Simulation summary

Hf3S5Se (P3m1, #156)
functional: PET-OMat-S+D3(BJ) (machine-learned potential)
shear modulus (Hill average): 28.91 GPa
Young's modulus (Hill average): 70.52 GPa
elastic constant C11: 136.0 GPa
elastic constant C12: 29.31 GPa
elastic constant C13: 11.18 GPa
elastic constant C33: 50.43 GPa

RuRhCo2Al4 (Pmm2), +0.8% uniaxial strain along [010]
functional: DFT (PBEsol)
lattice constant a: 2.920 Å
lattice constant b: 4.129 Å
lattice constant c: 16.34 Å
density: 7.247 g/cm³
mean distance to the nearest neighbour: 2.478 Å
shortest distance from Rh to its first shell of neighbours: 2.507 Å

Ruddlesden-Popper Sr2TiO4 (I4/mmm, #139)
functional: MACE-MPA-0 (machine-learned potential)
volume: 14 Å³ per atom
lab value: volume = 13.58 Å³/atom (diffraction)

Ge7C (P3m1, #156)
functional: PET-MAD-S 1.6 (machine-learned potential)
volume: 20 Å³ per atom

Cr3Fe3Ga2 (Amm2)
functional: DFT (PBEsol)
volume: 12 Å³ per atom

Hf3Zr2N5 (C2/m, #12), biaxially strained by +1.5% in the (001) plane
functional: SevenNet-l3i5 (machine-learned potential)
volume: 12 Å³ per atom

WRuIr2 (Pmm2), +1% uniaxial strain along [001]
functional: DFT (PBEsol)
density of states within about 0.2 eV of the Fermi level: 0.576 states/eV per atom
mean Fermi velocity: 5.065 10⁵ m/s
energy relative to the unstrained cell: 2.160 meV/atom
uniaxial stress, positive in tension: 5.362 GPa

V9CoB6 (I4/m)
functional: DFT (PBE)
magnetic moment: 0.1 μB per atom

Sb2SeTe2, 2D slab, biaxial strain ε_∥ = +1%
functional: PET-MAD-S 1.6+D3(BJ) (machine-learned potential)
energy relative to the unstrained cell: 1.501 meV/atom
mean in-plane stress, positive in tension: 0.764 N/m

SnSeTe (P3m1, #156), biaxially strained by +1% in the (0001) plane
functional: PBE+D3(BJ)
density of states within about 0.2 eV of the Fermi level: 0.513 states/eV per atom
mean Fermi velocity: 7.405 10⁵ m/s
energy relative to the unstrained cell: 0.777 meV/atom
mean in-plane stress, positive in tension: 0.582 GPa

Ti2Sn2S5Te3 (Pm, #6), biaxially strained by +1.2% in the (001) plane
functional: PBE+D3(BJ)
volume: 24 Å³ per atom

BaPb3Al2Bi2O12 (I4mm, #107)
functional: r2SCAN+rVV10
formation energy: -1.8 eV per atom

CdI2-type HfS2, biaxially strained by +3% in the (0001) plane
functional: PBE+D3(BJ)
static dielectric constant: 31
lab value: unstrained HfS2 (CdI2 type, P-3m1): static permittivity = 23.1 (in the basal plane, 298 K, from oscillator fit to reflectance, infrared reflectance)

MnFePt6 (P4/mmm)
functional: DFT (PBEsol)
remark: doubtful
density of states within about 0.2 eV of the Fermi level: 0.823 states/eV per atom

Li2TaPO6 (R-3, #148)
functional: DFT (PBE)
remark: without LO-TO splitting
highest zone-center phonon: 901 cm⁻¹

body-centered cubic Sn, at 0.5 gigapascals
functional: DFT-LDA
density of states within about 0.4 eV of the Fermi level: 0.551 states/eV per atom